Within r2SCAN meta-GGA, tetragonal Sc5Ga2Sn in I4/mcm, No. 140 is found to have a worst-axis resistivity scaling figure of merit ρ0 × λ of 35.6 ×10⁻¹⁶ Ω m² and a spin polarization of the current of 12 %.
tetragonal VCo2Rh in P4/mmm, No. 123 was studied in r2SCAN meta-GGA, where its V atomic magnetic moment μ(V) equals -1.22 μ_B, its Co atomic magnetic moment μ(Co) equals 1.63 μ_B and its Rh atomic magnetic moment μ(Rh) equals 0.19 μ_B.
tetragonal Ca2Pt4Ga3Al in P-4m2, No. 115 was studied in r2SCAN meta-GGA, where its reflectance at a wavelength of 450 nm equals 56 %, its reflectance at a wavelength of 550 nm equals 70 %, its reflectance at a wavelength of 633 nm equals 69 % and its reflectance at a wavelength of 650 nm equals 69 %.
Within r2SCAN meta-GGA, monoclinic La3Zn4In7 in C2/m, No. 12 is found to have a 5s orbital population per In atom (occupied states) of 1.2, an In 5s-band center vs. EF (occupied states) of -5.71 eV, a 5p orbital population per In atom (occupied states) of 2.4 and an In 5p-band center vs. EF (occupied states) of -2.78 eV.
Li3Sc3SnGe2 in P-62m was studied in r2SCAN meta-GGA, where its V/N equals 18.2 Å³/atom.
orthorhombic CuScSnTe3 in Cmcm, No. 63 was studied in r2SCAN+rVV10 shifted to the HSE06 gap, where its refractive index n (λ → ∞) equals 4.02, its electronic dielectric constant equals 16.1, its index of refraction n for 589 nm light equals 5.63, its zero-frequency electronic birefringence Δn(0) equals 0.271, its optical anisotropy Δn (589 nm) equals 0.736 and its direct optical absorption onset E_onset at 1 μm⁻¹ equals 1.44 eV.
tetragonal CaAuIn6 in P4/mmm, No. 123 was studied in r2SCAN meta-GGA, where its DOS at the Fermi level (SOC included) equals 0.28 per eV per atom.
monoclinic LaAsO in P21/m, No. 11 was studied in r2SCAN meta-GGA, where its average QTAIM atomic volume of La equals 20.0 Å³, its average QTAIM atomic volume of As equals 28.4 Å³ and its average QTAIM atomic volume of O equals 13.8 Å³.
Within r2SCAN meta-GGA, monoclinic Ag7Zn4Al in C2/m, No. 12 is found to have a mean interband ε″ (800–2500 nm) of 15.
Within r2SCAN+rVV10, monoclinic Sr3Mg2As4 in C2/m, No. 12 is found to have a Drude plasma energy ħΩ_p of 0.84 eV, a Fermi velocity vF (rms) of 2.89 ×10⁵ m/s, a ρ0 × λ of 216 ×10⁻¹⁶ Ω m², a ħω_p,min of 0.30 eV, a maximum plasma energy ħω_p of 1.09 eV and a resistivity scaling figure of merit ρλ for the best axis of 133 ×10⁻¹⁶ Ω m².
triclinic ZnNi9O10 in P-1, No. 2 was studied in r2SCAN+U shifted to the HSE06 gap, where its refractive index n (λ → ∞) equals 2.17, its electronic dielectric constant equals 4.73, its index of refraction n for 589 nm light equals 2.24, its zero-frequency electronic birefringence Δn(0) equals 0.002, its optical anisotropy Δn (589 nm) equals 0.002 and its Abbe's number equals 25.
Within r2SCAN meta-GGA, Pr2ThS5 in Pnma (remark: 4f levels left out) is found to have a calculated minimum direct energy gap of 1.74 eV, a calculated SOC-corrected band gap of 1.67 eV and a calculated minimum direct band gap with spin-orbit coupling of 1.67 eV.
Within r2SCAN meta-GGA, trigonal Ni2InGa2 in P-3m1, No. 164 is found to have an average QTAIM atomic volume of Ni of 13.6 Å³, an average QTAIM atomic volume of In of 17.1 Å³ and an average QTAIM atomic volume of Ga of 15.6 Å³.
orthorhombic PbC2O4·2H2O in Pnma, No. 62 was studied in r2SCAN+rVV10, where its V/N equals 10.4 Å³/atom. In experiments on PbC2O4·2H2O (Pnma), the volume is 10.96 Å³/atom (296 K, diffraction).
orthorhombic Sr2ZnAl in Amm2, No. 38 was studied in r2SCAN meta-GGA, where its B0 equals 29 GPa.
trigonal Rh7Ir2 in P-31m, No. 162 was studied in r2SCAN meta-GGA, where its reflectance at a wavelength of 450 nm equals 77 %, its reflectance at a wavelength of 550 nm equals 82 %, its reflectance at a wavelength of 633 nm equals 81 % and its reflectance at a wavelength of 650 nm equals 81 %.